DFT results

formula	symmetry	case	theory	remark	result	experiment
Co2SbPO6	Cmcm	-	hybrid DFT (HSE06)	not the ground state	calculated band gap 4.16 eV	-
rock-salt ScSe	Fm-3m	-4.5% biaxial strain in the (111) plane	DFT (r2SCAN)	-	lattice constant a 5.412 Å; density 5.229 g/cm³; mean distance to the nearest neighbour 2.706 Å; shortest distance from Sc to its first shell of neighbours 2.706 Å; longest distance from Sc to its first shell of neighbours 2.706 Å; strain normal to the (111) plane 5.498 %	unstrained ScSe (NaCl type, Fm-3m): a = 5.398 Å (298 K)
C18H12AuS12	P-1	-	SOGGA	-	density of states within about 0.4 eV of the Fermi level 0.126 states/eV per atom	-
C4Se6	P21/c	-	DFT-LDA	doubtful	mean electron effective mass 1.18 m_e	-
C2H2N6O4	P21/c	under 2 GPa pressure	rVV10	doubtful: two programs disagree under rVV10	mean electron effective mass 5.75 m_e	-
cobalt palladium arsenide CoPdAs	P4/nmm	-	hybrid DFT (HSE06)	-	calculated band gap 0.00 eV	-
In3Se2S	P3m1	-	r²SCAN+D3(BJ)	-	formation energy -0.69 eV/atom	-
iron silicide Fe5Si7	I4mm	-2% equibiaxial strain in (001)	DFT (r2SCAN)	doubtful	energy relative to the unstrained cell 12.75 meV/atom; mean in-plane stress, positive in tension -8.303 GPa	-
Co-Ag-Cu compound Co3Ag2Cu	C2/m	-	DFT (PBEsol)	-	net magnetic moment 0.81 μB/atom	-
tungsten molybdenum nitride W5MoN6	P3m1	+2% equibiaxial strain in (0001)	PBEsol+DMFT	-	calculated band gap 0.00 eV	-
Zn2Cd2S2SeTe	C2	-	DFT (r2SCAN)	-	calculated band gap 1.48 eV	-
Nb-Cr compound Nb3Cr2	I4/mmm	-	r²SCAN+rVV10	-	calculated band gap 0.00 eV	-
GeSi7	Cm	-1.6% biaxial strain in the (010) plane	GFN1-xTB (tight binding)	-	energy relative to the unstrained cell 6.052 meV/atom; mean in-plane stress, positive in tension -2.747 GPa	-
BaErP2O8	P-3m1	-	DFT (PBEsol)	-	largest spin moment on one atom 3.028 μB	-
hafnium tungsten oxide HfW3O8	C222	-	DFT (PBEsol)	-	density of states within about 0.4 eV of the Fermi level 0.285 states/eV per atom	-
zirconium germanide Zr5Ge3	P63/mcm	-1% equibiaxial strain in (0001)	DFT (r2SCAN)	-	strain normal to the (0001) plane 0.479 %	-
MnNF	Pmn21	under 4 GPa pressure	DFT-LDA	-	volume 9.1 Å³/atom	-
Mn-Rh-Al compound MnRh2Al4	P4/mmm	in the unit cell of MnRh2Cd4	DFT (PBEsol)	-	density of states within about 0.4 eV of the Fermi level 0.544 states/eV per atom; shear modulus (Hill average) 33.37 GPa; Young's modulus (Hill average) 79.98 GPa; elastic constant C11 103.8 GPa; elastic constant C12 -3.98 GPa; elastic constant C13 32.55 GPa	-
SnGeIn4Se8	R3m	-	r²SCAN-L	-	formation energy -0.48 eV/atom	-
zirconium hafnium tin selenide ZrHfSnSe6	P3m1	in the unit cell of ZrTiSnSe6	HSE12	-	calculated band gap 1.01 eV	-
C7H5NS5	P-1	-1% uniaxial strain along [100]	HISS	-	calculated band gap 1.94 eV	-
Lu3NiGa2In3	P-62m	-	DFT (r2SCAN)	-	volume 20.5 Å³/atom	-
TiSeO5	C2/c	-	DFT (r2SCAN)	-	mean distance from the Ti site to its 6 nearest neighbours 1.968 Å	-
Co-Au-In compound CoAu2In2	P3m1	-	r²SCAN+SOC	-	density of states within about 0.2 eV of the Fermi level 0.496 states/eV per atom; largest spin moment on one atom 1.641 μB; largest orbital moment on one atom, in size 0.078 μB	-
gallium iron oxide	P63/mmc	up-up-down-down magnetic structure	r²SCAN-L	-	largest spin moment on one atom 4.053 μB; energy relative to the parallel start -1.574 meV per Fe atom	FeGaO3 (Pna21): ordered moment = 3.9 μB (for Fe, Fe1 site)
Hf-Au-Cu-Zn compound Hf3AuCu2Zn3	P-62m	-	MACE-MPA-0 (machine-learned potential)	doubtful: it relaxed to a cell whose proportions differ from the given one's by over 8%	elastic constant C44 60.56 GPa; Poisson's ratio (Hill average) 0.356; longitudinal speed of sound in a polycrystal 3.891 km/s; transverse speed of sound in a polycrystal 1.841 km/s; elastic Debye temperature 241.0 K	-
Ag2Cu2AlInGa2Se4Te4	C2	+2% biaxial strain in the (100) plane	DFT (PBEsol)	-	energy relative to the unstrained cell 5.921 meV/atom; mean in-plane stress, positive in tension 1.841 GPa	-
MgAsP	C222	-	hybrid DFT (HSE06)	-	calculated band gap 1.76 eV	-
C6H6Cl6FeO9Ru2	P-1	under 0.5 GPa pressure	r²SCAN+rVV10	-	net magnetic moment 0.13 μB/atom	-
hafnium aluminum tantalum carbide HfAl2Ta6C6	Immm	-	OFR2	doubtful: it includes the strain energy of another functional's geometry	formation energy -0.41 eV/atom	-
V-Pd compound V5Pd7	C2/m	-	DFT (PBEsol)	-	formation energy -0.24 eV/atom	-
Pb2SnSi3C6	P1	-	HSEsol	-	calculated band gap 0.00 eV	-